[r2SCAN] monoclinic IrCuSi2 (P21, no. 4): total magnetic moment per atom = 0.00 μ_B/atom
[r2SCAN] tetragonal Ba3FeTiN4 (P4/nmm, no. 129): average volume per atom = 19.1 Å^3/atom
[r2SCAN] trigonal MgB3N3Se (P-3, no. 147), (0001) facet: IP = 6.07 eV
[r2SCAN] tetragonal SrTa2P2 (I4/mmm, no. 139): total magnetic moment per atom = 0.00 μ_B/atom
[r²SCAN+rVV10] monoclinic Au2Ir2Te5 (P21/m, no. 11): average volume per atom = 23.7 Å^3/atom
[PBEsol] Co3Si (Cmcm), (221) surface: surface energy γ = 2.42 J m⁻²
[r²SCAN+rVV10] orthorhombic Bi2GeS5 (Pbca, no. 61): enthalpy of formation = -0.39 eV/atom
[r²SCAN+U+rVV10] hexagonal molybdenum tribromide (P63/mcm, no. 193): bulk modulus K = 14 GPa
[PBEsol] orthorhombic Li3Co4Ni3Ga8 (Cmmm, no. 65) (remark: the magnetic order is undecided): total magnetic moment per atom = 0.00 μ_B/atom
[the RPA on the spins' coupling (on r²SCAN+U's orbitals)] monoclinic CrXeF6 (P21/c, no. 14) (remark: too small to rank the orders): energy of antiparallel relative to parallel spins in the random phase approximation = -2 meV per magnetic atom
[r²SCAN+U] monoclinic copper tungstate (P2/c, no. 13) (remark: the magnetic order is undecided): highest magnetic moment on any atom = 0.74 μ_B, magnetic polarization J = 0.18 T, energy change from FM to the most stable non-FM ordering = -1 meV per magnetic atom [experiment: CuWO4 (P-1): ordered moment = 0.67 μB (for Cu)]
[r2SCAN] hexagonal SrRhAl (P-62m, no. 189): ρ = 5.76 g/cm³, energy above the convex hull of competing phases = 299 meV per atom, cohesion energy = 4.09 eV/atom, DOS at E_F = 0.37 per eV per atom